Simulation summary

compound & symmetry & case & theory & remark & result & experimental value \\
\hline
Ag₅Al₂ & R-3m & - & GGA-PBEsol & - & electronic DOS in a window of about ±0.2 eV centered on the Fermi energy 0.278 states/eV per atom; shear modulus (VRH average) 35.44 GPa; aggregate Young's modulus Y (VRH) 96.20 GPa; elastic stiffness constant C11 162.3 GPa; elastic stiffness constant C12 93.92 GPa; elastic stiffness constant C13 75.83 GPa & - \\
Hf₂ZrIn₃ & - & (010)-oriented film, t_film ≈ 13 Å, surface ∥ parent {110}_tet & GGA-PBEsol & - & electronic DOS in a window of about ±0.2 eV centered on the Fermi energy 0.686 states/eV per atom & - \\
Mg₃HfAu₄(110) & P4/mmm & d_slab = 11.4 Å & r²SCAN & - & electronic DOS in a window of about ±0.2 eV centered on the Fermi energy 0.487 states/eV per atom & - \\
Sr3Zn8Ga3 & P-1 & neutral Zn vacancy (6-fold site), 28-atom cell, from the pure elements & optB88-vdW & doubtful: it includes the strain energy of another functional's geometry & defect formation enthalpy ΔHf 0.69 eV & - \\
CaInB₂O₆ & R-3 & indium-site zinc, substituted fraction x = 1/4 & HSE & - & energy of substitution 3.21 eV & - \\
Pt₃Bi₄Te₂(10-10) & P31m & d_slab = 12.2 Å & r²SCAN & - & electronic DOS in a window of about ±0.2 eV centered on the Fermi energy 0.458 states/eV per atom & - \\
CrPd₄(001) & I4/m & d_slab = 7.7 Å & HSEsol & not the ground state & workfunction 4.88 eV & - \\
Li₂AgTlCl₆ & R3 & thallium-site tin, substituted fraction x = 1/4 & DFT-LDA & doubtful: it includes the strain energy of another functional's geometry & energy of substitution -0.70 eV & - \\
Fe₄B₃(001) & C2/c & d_slab = 7.4 Å & r²SCAN & - & net magnetic moment μ 1.19 Bohr magnetons per atom & - \\
WMo₂AlN₄(11-20) & P3m1 & d_slab = 7.4 Å & rev-vdW-DF2 & doubtful: it includes the strain energy of another functional's geometry & surface formation energy 1.61 J m⁻² & - \\
MgAsSe₃ & R-3 & - & PET-OMAD-S+D3(BJ) (machine-learned potential) & - & elastic stiffness constant C44 16.56 GPa; highest Γ-point phonon frequency of the simulation cell 300.8 cm⁻¹; ν_VRH 0.230 & - \\
tungstenite (WS₂) & P6₃/mmc & - & r²SCAN+rVV10 & - & mean atomic volume 18.1 Å³/atom & volume = 17.68 Å³/atom (diffraction) \\
CaHOAt & C2/m & astatine-site iodine, substituted fraction x = 1/8 & DD-RSH-CAM & - & theoretical largest gap near EF 4.541 eV; theoretical occupied-unoccupied gap 4.541 eV & - \\
Tl2Hg3Se4 & C2/c & P substituting for Se (site 1 of 2), 1 in 16 & r²SCAN+D3(BJ) & - & energy of substitution 1.82 eV & - \\
CdGeN₂(010) & Pna2₁ & d_slab = 13.7 Å & PET-OMat-S (machine-learned potential) & - & surface formation energy 1.32 J m⁻² & - \\
Ba2SeH2 & P-3m1 & (10-11) surface, 6.9 Å film & r²SCAN & - & surface formation energy 0.72 J m⁻² & - \\
Y₂Sc₂Ge₂N & I4/mmm & neutral interstitial carbon atom, 35-atom supercell, referenced to the pure elements & WC & doubtful: it includes the strain energy of another functional's geometry & defect formation enthalpy ΔHf 0.97 eV & - \\
Cu₂ZrS₃ & - & neutral copper on the sulfur site (next to 3 Cu and 1 Zr) in a sheet, 36-atom host supercell & r²SCAN & - & distance between the outermost atomic planes 3.187 Å; mean outward NN displacement Δr around the defect 0.016 Å; max. displacement of host atoms 0.248 Å & - \\
Zn₄Cd₃InGa₄ & I4mm & - & r²SCAN+D3(BJ)-ATM & - & mean atomic volume 18.5 Å³/atom & - \\
Tl₂ReBr₆ & C2/m & bromine-site tellurium (site 1 of 2), substituted fraction x = 1/24 & r²SCAN+rVV10 & not the ground state & energy of substitution 1.98 eV & - \\
ordered BeGe₀.₅Si₀.₅P₂ & I-4 & phosphorus-site antimony, substituted fraction x = 1/16 & r²SCAN & - & energy of substitution 1.49 eV & - \\
MnPdP & P31m & neutral vacant phosphorus site (9-fold site), 27-atom host supercell & SCAN+rVV10 & - & electronic DOS in a window of about ±0.4 eV centered on the Fermi energy 0.520 states/eV per atom; spin polarization P close to the Fermi level -11.10 %; net magnetic moment of the simulation cell (spin only) 28.86 Bohr magnetons; largest on-site spin moment 3.405 Bohr magnetons & - \\
Mg₂PdGa₃(10-10) & P6₃/mmc & d_slab = 9.0 Å & r²SCAN & - & workfunction 3.87 eV & - \\
Nb₂WSi₃Ge₃ & C2 & - & HSE & - & polycrystalline P-wave velocity 6.819 km s⁻¹; transverse acoustic velocity vT in polycrystalline form 4.218 km s⁻¹; Debye temperature from elastic wave velocities 563.9 K & - \\